Calculated properties

SrCrO₂ in #123 was studied in PET-OMat-S (machine-learned potential) (remark: not the ground state), where its elastic constant C44 equals 49.46 GPa, its Poisson's ratio (Hill average) equals 0.213, its longitudinal speed of sound in a polycrystal equals 6.407 km/s, its transverse speed of sound in a polycrystal equals 3.867 km/s and its elastic Debye temperature equals 523.5 K.
Within r²SCAN, Cr₂Al in #140 is found to have a reflectance at 589 nm of 56.19 %, a refractive index at 589 nm of 3.532, an extinction coefficient at 589 nm of 3.422, a refractive index at 193 nm of 1.864 and an extinction coefficient at 193 nm of 2.013.
ScPtCuZn in F-43m was studied in PET-OMat-S (machine-learned potential), where its shear modulus (Hill average) equals 16.53 GPa, its Young's modulus (Hill average) equals 47.48 GPa, its elastic constant C11 equals 128.5 GPa, its elastic constant C12 equals 120.4 GPa, its elastic constant C44 equals 37.84 GPa and its Poisson's ratio (Hill average) equals 0.436.
Within r²SCAN, MgBeZn₄S₆ in #8 (ε_[100] = -1%, uniaxial) is found to have a mean electron effective mass of 0.25 m_e.
UAsTe in #129 (+4.5% (001) biaxial strain, out-of-plane dimension fixed) was studied in GGA-PBEsol (remark: without LO-TO splitting), where its highest zone-center phonon frequency equals 174 cm-1.
NaCu₃Se₂ in #166 (at the lattice parameters of NaCu₃Te₂) was studied in r²SCAN, where its mean distance to the nearest neighbour equals 2.629 Å and its mean distance from the Se site to its 4 nearest neighbours equals 2.613 Å.
Within HSE06, ordered AgCdIn₀.₅Ga₀.₅ in #6 (+3.6% (001) biaxial strain, out-of-plane dimension fixed) (remark: doubtful: it relaxed to a cell whose proportions differ from the given one's by over 8%) is found to have a density of states within about 0.2 eV of the Fermi level of 0.307 states/eV per atom, an energy relative to the unstrained cell of 19.06 meV/atom and a mean in-plane stress, positive in tension of 3.724 GPa.
ordered LiBa₀.₅Sr₀.₂₅Ca₀.₂₅P in #12 (ε_[100] = +0.75%, uniaxial) was studied in HSE06, where its longest distance from Li to its first shell of neighbours equals 2.599 Å and its mean transverse strain equals -0.146 %.
Within LDA, ordered Cd₀.₅Mg₀.₅Se in #156 is found to have a calculated band gap of 1.31 eV.
Mg₂CdI₆ in #12 was studied in MACE-MPA-0+D3(BJ) (machine-learned potential), where its volume equals 34.5 Å³/atom.
Within GGA-PBEsol, Ta₃Ga₄ in #71 is found to have a formation energy of -0.11 eV/atom.
Ti₂Al₇ in #69 was studied in SevenNet-l3i5 (machine-learned potential), where its formation energy equals -0.27 eV/atom.
delta′-Ti2N in I41/amd (+1.5% biaxial strain in the (110) plane) was studied in r²SCAN, where its volume equals 12.9 Å³/atom. As measured, unstrained Ti2N (I41/amd) has a volume of 12.58 Å³/atom (diffraction).
NaLiZnS2 in Cm (on the lattice of NaLiMnS2) was studied in r²SCAN, where its shear modulus (Hill average) equals 24.62 GPa, its Young's modulus (Hill average) equals 60.45 GPa, its Poisson's ratio (Hill average) equals 0.228, its longitudinal speed of sound in a polycrystal equals 4.994 km/s, its transverse speed of sound in a polycrystal equals 2.966 km/s and its elastic Debye temperature equals 367.0 K.
Within vdW-DF-C09, RuCrSb₂ in #26 is found to have a density of states within about 0.2 eV of the Fermi level of 0.516 states/eV per atom, a spin polarisation near the Fermi level of -23.45 % and a largest spin moment on one atom of 2.641 μB.
C54 TiGe2 in Fddd (+0.5% biaxial strain in the (010) plane) was studied in HSE06, where its calculated band gap equals 0.00 eV. In experiments on unstrained TiGe2 (Fddd), the band gap is 0 eV (metallic, no gap).